Calculated properties

Task: estimate the SevenNet-0 (machine-learned potential) result for the (100) surface of Ga3SbS4 [I4/mmm] (5.5 Å film).
Answer: specific surface energy -0.05 J m⁻²

Task: estimate the GLLB-SC result for the (11-20) surface of wurtzite ZnS [P63mc] (3.8 Å film).
Answer: computed bandgap energy 5.42 eV
When bulk ZnS (2H, P63mc) is measured, the band gap is 3.91 eV (2 K, gap at Gamma).

Task: estimate the RPBE result for Mg₄SnSiO₈ [F4̄3m] (remark: doubtful).
Answer: direction-averaged hole mass mh (harmonic mean) 3.578 mₑ

Q: What does DFT-PBE give for the (001) MgC₂ surface [I4/mmm] (5.6 Å film)?
A: The EA is 3.62 eV.

Task: estimate the DFT-PBEsol result for the (112̄0) A-type Sc₂O₃ surface (10.1 Å film).
Answer: E_vac − E_VBM 4.91 eV

Task: estimate the r²SCAN+D3(BJ) result for Bi(Ca) in SrCaTi₂O₆ [I4̄2m] (1 in 4) (remark: doubtful).
Answer: total spin moment per cell 0.474 μB and max. atomic spin moment ms 0.046 μB

Q: What does AM05 give for YGaSc3InN6 [Cm]?
A: The ΔE_mix vs. Cm Y₂Sc₃InN₆ and Cm Ga₂Sc₃InN₆ is 8.626 meV/atom.

Q: What does DFT (r2SCAN) give for the (111) L12 LaPd₃ surface (7.2 Å film) (remark: doubtful: it includes the strain energy of another functional's geometry)?
A: The specific surface energy is 1.20 J m⁻².

Q: What does DFT-PBE give for Bi8Te3Se3 [C2/m]?
A: The formation energy per atom is -0.22 eV per atom.

Task: estimate the DFT-PBE result for a neutral N vacancy (site 3 of 4) in Ge2SiN4 [Cc] (28-atom cell, from the pure elements) (remark: doubtful: it includes the strain energy of another functional's geometry).
Answer: E_form 2.78 eV

Task: estimate the DFT (r2SCAN) result for Hᵢ⁰ in NiAl₇ [C2/m] (32-atom cell).
Answer: DOS near EF (about ±0.4 eV) 0.332 states/eV per atom

Q: What does DFT-PBEsol give for the (100) Zr₄CAs₄ surface [I4/mmm] (7.0 Å film)?
A: The average nearest-neighbor distance ⟨dNN⟩ is 2.454 angstrom, the slab thickness d between the centres of the outermost atoms is 5.241 angstrom and the minimum nearest-neighbour distance is 2.084 angstrom.

Task: estimate the PBE+D3(BJ) result for a neutral Pt vacancy in PtSTe [P3m1] (27-atom cell, from the pure elements).
Answer: E_form 1.90 eV

Task: estimate the HSE06+D3(BJ) result for the (100) surface of CaMgH4 [P21/m] (5.8 Å film).
Answer: computed bandgap energy 3.89 eV

Q: What does DFT-PBE give for kotulskite (PdTe) [P6₃/mmc]?
A: The DOS near EF (about ±0.2 eV) is 0.496 states/eV per atom.

Task: estimate the DFT-PBEsol result for Cs2TeBr5Cl [I4mm].
Answer: formation energy per atom -1.28 eV per atom

Q: What does PET-OMat-S (machine-learned potential) give for the (112̄0) ordered Cd₀.₅Hg₀.₅Se surface [P3m1] (4.4 Å film)?
A: The specific surface energy is 0.14 J m⁻².

Task: estimate the DFT-PBEsol result for ScVSn2 [Pmn21].
Answer: net magnetic moment μ 0.34 μ_B/atom

Task: estimate the DFT-PBEsol result for Fe5ZnO8 [F-43m] (remark: not the ground state).
Answer: formation energy per atom -1.30 eV per atom

Task: estimate the DFT (r2SCAN) result for Geᵢ⁰ in GeSi₂N₄ [Pm] (42-atom cell, from the pure elements) (remark: doubtful: it includes the strain energy of another functional's geometry).
Answer: E_form 5.86 eV

Q: What does DFT-PBEsol give for the (11-20) surface of Cu2InAlO4 [R-3m] (4.6 Å film)?
A: The average nearest-neighbor distance ⟨dNN⟩ is 1.854 angstrom, the slab thickness d between the centres of the outermost atoms is 3.279 angstrom and the minimum nearest-neighbour distance is 1.787 angstrom.

Q: What does DFT-PBEsol give for a (100) film of TiO2 (about 9 Å thick, with Te for the outermost O)?
A: The work function φ is 4.69 eV.

Q: What does MACE-MPA-0 (machine-learned potential) give for Sn₂GeSiO₈ [C2/m]?
A: The formation energy per atom is -1.97 eV per atom.

Q: What does DFT-PBEsol give for the (010) SnSi₅ surface [Imm2] (5.9 Å film, hydrogen-capped)?
A: The EA is 3.28 eV.

Q: What does DFT (r2SCAN) give for a neutral Na vacancy (site 3 of 3) in Na3BiO4 [P2/c] (32-atom cell)?
A: The mean outward displacement of first-shell atoms from the defect site is 0.088 angstrom and the maximum displacement of a host atom from its unrelaxed position is 0.219 angstrom.

Q: What does SCAN give for the (010) Ga₃Al₂AsSb₄ surface [Cm] (4.3 Å film)?
A: The E_vac − E_VBM is 5.15 eV.

Task: estimate the PW91 result for the (100) Cs₃BrI₂ surface [Cmmm] (9.4 Å film).
Answer: E_vac − E_VBM 4.72 eV

Q: What does DFT-PBEsol give for the (0001) β-Ge₃N₄ surface (4.7 Å film)?
A: The EA is 5.75 eV.

Task: estimate the DFT-PBE result for Fe substituting for Ti in cubic SrTiO3 [Pm-3m] (1 in 8) (remark: doubtful).
Answer: computed widest band gap in the vicinity of the Fermi level 0.523 eV
Experiment gives undoped SrTiO3 (Pm-3m) a band gap of 3.1 eV (powder, diffuse reflectance).

Q: What does MACE-MPA-0 (machine-learned potential) give for CdSb [Pbca]?
A: The formation energy per atom is -0.05 eV per atom.
Experimentally, CdSb (Pbca) has a formation enthalpy of -14.4 kJ/mol, or -0.0746 eV/atom (298 K).

Q: What does DFT (r2SCAN) give for ordered Al₀.₂₅Ga₀.₇₅N [Pm3̄m]?
A: The cell volume per atom is 9.2 Å3/atom.

Q: What does PW91 give for LiAgCl₂ [P4/mmm]?
A: The cell volume per atom is 20.3 Å3/atom.